## CaCdFe2Ge4O12 (space group C2)
TM results
remark: doubtful: it includes the strain energy of another functional's geometry
energy of mixing from CaFeGe2O6 and CdFeGe2O6 in the C2/c structure: 36.19 meV/atom

## (0 1 0) Mg2 Pd8 Pt3 surface (space group P1̄), 17.7 Å thick film
BEEF-vdW results
density of states within about 0.2 eV of the Fermi level: 1.268 states/eV per atom

## In1 O6 Sb1 Sr2 (space group P2₁/c), In_Sb⁰ defect, simulation box of 40 atoms
PBE0 results
computed widest gap near the Fermi level: 2.879 eV
computed gap between filled and empty levels: 1.033 eV
net spin moment of the cell: 2 μB
largest spin moment on one atom: 0.267 μB
measured: undoped In1 O6 Sb1 Sr2 (P21/c): band gap 4.2 eV (powder, diffuse reflectance)

## B1 Pd2 Pt6 (space group Fm3̄m), Cu_Pt defect, 1 out of 24
GGA-PBEsol results
substitution energy: -0.23 eV

## Ag2CdI4 (space group I-42m), (101) surface, 22.7 Å film
HSE results
computed smallest direct gap: 3.119 eV

## Br6 Cu1 Ru1 (space group C2/m), ultrathin sheet, 2 monolayers
r2SCAN+D3(BJ) results
electron affinity: 6.06 eV

## LaCoGe2 (space group Cmcm), (001) surface, 12.6 Å film
r²SCAN results
surface energy: 1.21 J/m²

## (1 0 0) Ir2 Sn1 U2 surface (space group P4/mbm), 11.4 Å thick film
GGA-PBEsol results
magnetic moment: 0.58 μB per atom

## (1 0 0) Ga1 Nb1 Zr1 surface (space group I4/mmm), 9.6 Å thick film
DFT-LDA results
density of states within about 0.2 eV of the Fermi level: 1.077 states/eV per atom

## Al3 B2 P5 (space group R3m), Cd_Al defect (site 2 of 3), 1 out of 9
r²SCAN results
lattice constant a: 3.594 Å
lattice constant c: 45.86 Å
mean distance from the doped site to its 4 nearest neighbours: 2.447 Å
change in volume per atom: 0.896 %

## Ca4 Ge1 Mg4 Si3 (space group I4mm)
r²SCAN results
remark: doubtful: the gap is so narrow that the bands may be inverted
electron effective mass: 0.26 electron masses

## ZrTi5 (space group P-62m), (10-10) surface, 17.7 Å film
BEEF-vdW results
work function: 3.41 eV

## Al1 Co4 Cu7 (space group Cm)
GGA-PBEsol results
lattice constant a: 12.98 Å
lattice constant b: 2.516 Å
lattice constant c: 9.303 Å

## As1 Ba4 Hg1 P3 Zn1 (space group P1)
GGA-PBEsol results
density: 5.566 g/cm³
mean distance to the nearest neighbour: 2.799 Å
lattice constant a: 8.681 Å
lattice constant b: 8.810 Å
lattice constant c: 9.069 Å
mean distance from Hg to its 4 nearest neighbours: 2.779 Å

## 1T-vanadium disulfide, Al_V defect, 25% Al-doped
rVV10 results
lattice constant a: 3.343 Å
lattice constant c: 5.671 Å
mean distance from the doped site to its 6 nearest neighbours: 2.401 Å
change in volume per atom: 3.535 %

## (1 1 0) Br2 Pb3 S2 surface (space group C2/m), 8.0 Å thick film
MS-PBEl results
remark: doubtful: it includes the strain energy of another functional's geometry
surface energy: 0.16 J/m²

## In2Ga3Al3Sb8 (space group P1), neutral O interstitial, 32-atom cell, from the pure elements
MACE-MPA-0 (machine-learned potential) results
formation energy: -2.11 eV

## Al4 Co1 Rh2 (space group P4/mmm), Co_Rh⁰ defect (site 2 of 2), simulation box of 28 atoms
r²SCAN results
mean outward shift of the defect site's first shell of neighbours: -0.082 Å
largest shift of a host atom: 0.085 Å

## Ca2 Pd2 Si1 (space group Fdd2), Ta_Ca defect, 1 out of 12
SG4 results
remark: doubtful: it includes the strain energy of another functional's geometry
substitution energy: 3.08 eV

## Cu1 In1 Sc1 (space group P6₃/mmc), Y_Sc defect, 1 out of 12
DFT-LDA results
density of states within about 0.4 eV of the Fermi level: 0.711 states/eV per atom

## lanthanum platinum bismuthide (space group P6₃mc)
GGA-PBEsol results
density of states within about 0.2 eV of the Fermi level: 0.178 states/eV per atom
shear modulus (Hill average): 32.23 GPa
Young's modulus (Hill average): 85.68 GPa
elastic constant C11: 143.4 GPa
elastic constant C12: 89.05 GPa
elastic constant C13: 65.74 GPa

## Rb2Na3Br5 (space group C2/m), neutral Rb vacancy, 30-atom cell
r2SCAN+rVV10 results
net spin moment of the cell: 1 μB
largest spin moment on one atom: 0.115 μB

## Co2 Fe6 Pt1 (space group Immm)
GGA-PBEsol results
formation energy: -0.01 eV per atom

## Cd1 Cs1 In1 P2 (space group C2/m)
HSE results
computed widest gap near the Fermi level: 1.228 eV
computed gap between filled and empty levels: 1.228 eV